{"compound": "monoclinic Li2WO4·H2O", "space_group": "P21", "method": "an optimally tuned hybrid (PBE-based, with a spin-orbit correction)", "computed Eg^dir − Eg (optimally tuned hybrid) [eV]": 0.07}
{"compound": "rhombohedral OsULiO6", "space_group": "R3", "method": "DFT-r2SCAN", "ρ [g/cm^3]": 7.90, "cohesive energy [eV per atom]": 5.81}
{"compound": "triclinic RuCo6Li13O20", "space_group": "P1", "method": "r²SCAN+U", "site magnetic moment (max.) [Bohr magnetons]": 1.39, "min(E_non-FM) − EFM [meV per magnetic atom]": -5}
{"compound": "triclinic ReMn2CoO6", "space_group": "P-1", "method": "r²SCAN+U", "cell volume per atom [Å³/atom]": 12}
{"compound": "monoclinic Ag2LiO2", "space_group": "P2/m", "method": "DFT-r2SCAN", "site magnetic moment (max.) [Bohr magnetons]": 0.38, "magnetic polarization J [T]": 0.00, "min(E_non-FM) − EFM [meV per magnetic atom]": -15}
{"compound": "hexagonal Ga2Ir3Y", "space_group": "P6/mmm", "method": "DFT-r2SCAN", "cell volume per atom [Å³/atom]": 17}
{"compound": "NaCoN", "space_group": "P21/c", "method": "DFT-r2SCAN", "net magnetic moment μ [μ_B/atom]": 0.0}
{"compound": "NiFeS2", "space_group": "Pccm", "method": "r²SCAN+rVV10", "E_form [eV per atom]": -0.5}
{"compound": "triclinic Be3BrF5", "space_group": "P1", "method": "DFT-r2SCAN", "ρ [g/cm^3]": 2.62, "formation energy ΔEcp relative to the most competing phases [meV per atom]": 35}
{"compound": "tetragonal InMgKSb2", "space_group": "I-4m2", "method": "DFT-r2SCAN", "r2SCAN-calculated ε_inf": 9.75}
{"compound": "tetragonal lithium metaaluminate", "space_group": "P41212", "method": "DFT-HSE06", "computed energy band gap [eV]": 6.5}
{"compound": "tetragonal VTl2CsS4", "space_group": "I-42m", "method": "DFT-PBE", "net magnetic moment μ [μ_B/atom]": 0.0}
{"compound": "SrCdI4", "space_group": "C2/m", "method": "r²SCAN+rVV10", "E_form [eV per atom]": -1.3}
{"compound": "tetragonal silver(I) perrhenate", "space_group": "I41/amd", "method": "DFT-HSE06", "computed energy band gap [eV]": 4.3}
{"compound": "rhombohedral TbH2Br", "space_group": "R-3m", "method": "GW (G0W0 from r²SCAN)", "remark": "4f levels left out", "computed energy band gap [eV]": 3.3}
{"compound": "scheelite-type barium molybdate(VI)", "method": "DFT-PBE", "cell volume per atom [Å³/atom]": 17, "experiment": "volume = 16.67 Å³/atom (298 K, diffraction)"}
{"compound": "tetragonal Zn3Si2S7", "space_group": "P42/mnm", "method": "DFT-r2SCAN", "computed energy band gap [eV]": 3.4}
{"compound": "LuInO3", "space_group": "Pnma", "method": "DFT-HSE06", "computed energy band gap [eV]": 4.1}
{"compound": "monoclinic thallium monosulfide", "space_group": "C2", "method": "DFT-r2SCAN", "ρ [g/cm^3]": 6.66, "formation energy ΔEcp relative to the most competing phases [meV per atom]": 37, "cohesive energy [eV per atom]": 2.82, "experiment": "TlS (tetragonal, I4/mcm): density = 7.61 g/cm³"}
{"compound": "tetragonal BiSr2", "space_group": "I4/mmm", "method": "derived from the RPA on formation and cohesion (on PBEsol's orbitals)", "compound formation energy per strontium atom in the random phase approximation [eV]": -1.31}
{"compound": "Nb2FeP3", "space_group": "R-3c", "method": "DFT-PBE", "E_form [eV per atom]": -0.6}
{"compound": "triclinic NbKrBr5", "space_group": "P-1", "method": "r²SCAN+rVV10", "net magnetic moment μ [μ_B/atom]": 0.0}
{"compound": "hexagonal SnPt2Y", "space_group": "P63/mmc", "method": "r²SCAN+rVV10", "cell volume per atom [Å³/atom]": 20}
{"compound": "triclinic Nb3LiBr4", "space_group": "P-1", "method": "DFT-HSE06", "computed direct gap Eg^dir [eV]": 1.93}